Simulation summary

Within r2SCAN, orthorhombic Ga (space group Cmcm) is found to have a V/N of 18 Å^3/atom. When Ga (Cmcm) is measured, the volume is 18.68 Å³/atom (257 K, diffraction).